Computed values

Within PBE, palladium diarsenide in #205 is found to have a density of states within about 0.4 eV of the Fermi level of 0.218 states/eV per atom.
A Co atom occupying a Si lattice site (site 7 of 7) in ordered Ge0.125Si0.875 in #160 (sublattice concentration 1/28) was studied in PBEsol, where its substitution energy equals 1.5 eV.
PbHfGeSiO8 in #2 was studied in SCAN, where its mean electron mass equals 0.35 electron masses.
Within PBE, BeMgO2 in #8 is found to have a longitudinal speed of sound in a polycrystal of 8.911 km/s, a transverse speed of sound in a polycrystal of 4.616 km/s and an elastic Debye temperature of 727.7 K.
Within PET-OMat-S (machine-learned potential), Co2NiSi6 in P-3m1 is found to have a volume of 13 Å³ per atom.
The (100) surface plane of germanium monotelluride in #62 (12.0 Å thick) was studied in PBE+SOC (remark: doubtful: it includes the strain energy of another functional's geometry), where its surface energy equals 0.1 J/m².
An As atom occupying a Se lattice site in rock salt calcium selenide (sublattice concentration 1/16) was studied in WC (remark: doubtful: the moment doesn't fit the electron count, so bands are partly filled on this k-mesh), where its calculated widest gap near the Fermi level equals 1.658 eV and its calculated gap between filled and empty levels equals 0.000 eV. Experimentally, undoped CaSe (Fm-3m) has a band gap of 3.85 eV.
Within PBEsol, ordered Cd0.5Hg0.5Te in #156 is found to have a volume of 34 Å³ per atom.
Within GLLB-SC, a two-dimensional structure of ordered WSe1.5S0.5 in #8 (1 monolayer) is found to have a calculated band gap of 2.3 eV.
The (001) surface plane of cubic sodium thioantimonate (10.7 Å thick) was studied in r²SCAN, where its electron affinity equals 4.0 eV.
Within MACE-MPA-0+D3(BJ) (machine-learned potential), a two-dimensional structure of Sb2SeTe2 in #160 (1 monolayer) is found to have a cleavage energy of 0.5 J/m².
SnSiO4 in C2221 was studied in SevenNet-0 (machine-learned potential), where its energy of formation equals -2.1 eV per atom.
Within PBE+D3(BJ), a Nb atom occupying a Ta lattice site in WTaS2Se2 in #156 (sublattice concentration 1/4) is found to have a density of states within about 0.4 eV of the Fermi level of 0.356 states/eV per atom.
Within PBE, Al3PAs2 in P3m1 is found to have an energy of formation of -0.5 eV per atom.
Within PBE+D3(BJ), a two-dimensional structure of BiSb3Se3Te3 in #6 (2L) is found to have a cleavage energy of 0.5 J/m².
A two-dimensional structure of WNbTe3Se was studied in r²SCAN (remark: doubtful: it includes the strain energy of another functional's geometry), where its energy of formation equals -0.4 eV per atom.
B2 NiMn in Pm-3m was studied in revPBE (remark: doubtful: it includes the strain energy of another functional's geometry), where its energy of formation equals -0.1 eV per atom.
ordered Ba0.5Sr0.5Hf0.25Zr0.75O3 in #2 was studied in MACE-MPA-0+D3(BJ) (machine-learned potential), where its bulk modulus equals 153 GPa.
Within PET-OMat-S (machine-learned potential), a neutral Se-on-Te antisite in ordered ZnTe0.25Se0.75 in #215 (32-site supercell, all Δμ = 0 relative to the elemental phases) is found to have a defect formation energy of -0.6 eV.
ordered Al0.25In0.75P in #215 was studied in MACE-MPA-0 (machine-learned potential), where its energy of mixing from InP and AlP in the F-43m structure equals 4.987 meV/atom.
Within PBEsol, a neutral In-on-P antisite (next to 4 In) in GaIn2P3 in #156 (+0.5% biaxial strain in the (0001) plane (cubic {111}), 24-atom supercell) is found to have a calculated gap between filled and empty levels of 0.000 eV.
Within HSEsol, the (001) surface plane of rock salt lead(II) telluride in #225 (16.1 Å thick) is found to have a calculated band gap of 1.1 eV. Experimentally, bulk PbTe (Fm-3m) has a band gap of 0.29 eV (powder, diffuse reflectance).
Within PBEsol, a (11-20) film of MgZnSe2 (about 8 Å thick ({110} on the underlying cubic axes), with O for the outermost Se) is found to have an ionization potential of 5.4 eV.
Within PBE, a (001)-oriented film of tungsten (about 14 Å thick, with titanium in place of the outermost tungsten) is found to have a work function of 3.5 eV.
Within rev-vdW-DF2, a two-dimensional structure of Hf3S2Se2Te2 in #12 (2L) is found to have a cleavage energy of 0.3 J/m².
NbZrSr2O6 in #83 was studied in revTPSS (remark: doubtful: it includes the strain energy of another functional's geometry), where its energy of formation equals -3.0 eV per atom.
The (101) surface of TlGaTe2 in I4/mcm (5.3 Å film) was studied in CHGNet 0.3.0 (machine-learned potential), where its surface energy equals 0.0 J/m².
Within PBE+U, the (100) surface of Sr2ZrTiO6 in I4/m (5.6 Å film) (remark: doubtful: it includes the strain energy of another functional's geometry) is found to have a surface energy of 1.0 J/m².
B2 MgLu in Pm-3m was studied in r²SCAN, where its density of states within about 0.4 eV of the Fermi level equals 0.852 states/eV per atom.
Within SCAN, the (11-20) surface plane of delafossite RhAgO2 (6.2 Å thick) is found to have an ionization potential of 4.7 eV.
Within LDA, Al2GaAs3 in Cmc21 is found to have a hole mass (harmonic mean over directions) of 0.228 m_e, a highest zone-centre vibration of the computed cell of 361.3 cm⁻¹ and an energy of mixing from GaAs and AlAs in the P63mc structure of 2.900 meV/atom.
Within PBE, ZrCdSb2 in #156 is found to have a shear modulus (Hill average) of 13.13 GPa, a Young's modulus (Hill average) of 35.33 GPa, an elastic constant C11 of 55.00 GPa, an elastic constant C12 of 41.54 GPa and an elastic constant C13 of 21.55 GPa.